MACE-MPA-0 (machine-learned potential) run on MgMnRhPt (space group F-43m) finished: longitudinal speed of sound in a polycrystal = 4.602 km/s, transverse speed of sound in a polycrystal = 2.197 km/s, elastic Debye temperature = 299.2 K
PBEsol+D3(BJ) run on Ca2Al2S5 (space group #164), using the Ca2Al2Se5 cell parameters finished: hole mass (harmonic mean over directions) = 0.761 m_e
r2SCAN meta-GGA run on SrMgSn2Se4 (space group #10) finished: lattice constant a = 7.342 Å, lattice constant b = 4.229 Å, lattice constant c = 7.363 Å, density = 5.118 g/cm³, mean distance to the nearest neighbour = 2.936 Å
SevenNet-l3i5 (machine-learned potential) run on CoIr2Al4 (space group #12) finished: formation energy = -0.49 eV/atom
rev-vdW-DF2 run on Pt5Se8Te2 (space group #156) finished: volume = 21.4 Å³/atom
EV93 run on C4H4O2 (space group P21), +2% biaxial strain in the (001) plane finished: computed band gap = 3.73 eV
LAK run on SrTlO6I (space group #149), -3% [1-100] uniaxial strain, lateral dimensions fixed finished: computed band gap = 2.61 eV
DFT-LDA run on Ba2FeNi3P8 (space group #115) finished: density of states within about 0.4 eV of the Fermi level = 0.520 states/eV per atom, spin polarisation near the Fermi level = -10.08 %, largest spin moment on one atom = 0.798 μB
r2SCAN meta-GGA run on Zr6Al2BC (space group #166) finished: density of states within about 0.4 eV of the Fermi level = 0.457 states/eV per atom
HSE06 hybrid DFT run on HfPd (space group #129) finished: density of states within about 0.2 eV of the Fermi level = 0.517 states/eV per atom, mean Fermi velocity = 3.160 10⁵ m/s
HSE06 hybrid DFT run on Hg7In (space group #225) finished: Poisson's ratio (Hill average) = 0.384, longitudinal speed of sound in a polycrystal = 1.294 km/s, transverse speed of sound in a polycrystal = 0.561 km/s, elastic Debye temperature = 62.65 K
DFT (PBEsol) run on PbCa2CuSi2O8 (space group #164) finished: volume = 12.0 Å³/atom
rVV10 run on C20H16Br4InS8Se8 (space group #2), pressure: 1 GPa finished: computed band gap = 0.00 eV
OFR2 run on RuCu3Al3 (space group R3m) finished: computed band gap = 0.00 eV
GW (G0W0@PBE) run on GaAlAs2 (space group #115), +3.6% shear deformation between [100] and [001] finished: computed smallest direct gap = 1.654 eV
MACE-MPA-0 (machine-learned potential) run on Ge7Si6C (space group #160) finished: volume = 20.5 Å³/atom
DFT-LDA run on Ba2CuO3 (space group #71) finished: density of states within about 0.2 eV of the Fermi level = 0.118 states/eV per atom
HSE06+BSE run on CsZnCdBO3Cl2 (space group #146), pressure: 0.5 GPa finished: binding energy of the lowest direct exciton = 1.140 eV, energy of the lowest bright exciton = 4.241 eV, refractive index at 589 nm with excitons = 1.702
HSE06 hybrid DFT run on CrTlF6 (space group #148) finished: magnetic moment = 0.12 μB/atom
r2SCAN meta-GGA run on KCN (space group #160), pressure: 20 GPa finished: volume = 13.1 Å³/atom
MACE-MPA-0 (machine-learned potential) run on Sc4AlN5 (space group I4/m) finished: bulk modulus = 214 GPa
HSE06 hybrid DFT run on Pb2NbIrO6 (space group #225) finished: computed band gap = 2.09 eV
r2SCAN-L run on NiFe2TiO6 (space group #146) finished: magnetic moment = 0.56 μB/atom
r2SCAN meta-GGA run on Zr3WSe6 (space group #148) finished: formation energy = -1.19 eV/atom
BEEF-vdW run on Ca2Au2Cu3 (space group #12), -2.4% strain applied along the [001] axis finished: density of states within about 0.2 eV of the Fermi level = 0.326 states/eV per atom
DFT (PBEsol) run on Fe2CoB2 (space group #127) finished: lowest optical phonon at the zone centre (negative if imaginary) = 140.1 cm⁻¹
r2SCAN meta-GGA run on LiBaYICl5 (space group P1) finished: volume = 30.8 Å³/atom
OFR2 run on Ti3CoPt2Si3 (space group P3m1) finished: density of states within about 0.2 eV of the Fermi level = 0.546 states/eV per atom
SOGGA run on Mg2ScTiIr2Zn2 (space group #115) finished: formation energy = -0.43 eV/atom
BEEF-vdW run on Ti3Ru (space group #225), pressure: 5 GPa finished: density of states within about 0.2 eV of the Fermi level = 1.427 states/eV per atom, mean Fermi velocity = 3.015 10⁵ m/s, spin polarisation near the Fermi level = -13.94 %, largest spin moment on one atom = 0.911 μB
SevenNet-0 (machine-learned potential) run on HfGa2 (space group #63) finished: volume = 18.1 Å³/atom [lab value: HfGa2 (I41/amd): volume = 17.36 Å³/atom (diffraction)]
HSE06 hybrid DFT run on hexagonal Al4SiC4, -1% strain applied along the [0001] axis finished: computed smallest direct gap = 2.697 eV, energy relative to the unstrained cell = 1.420 meV/atom, uniaxial stress, positive in tension = -4.067 GPa [lab value: unstrained Al4SiC4 (hexagonal wurtzite-type Al4SiC4, P63mc): smallest direct gap = 3.2 eV (phase modulated spectroscopic ellipsometry)]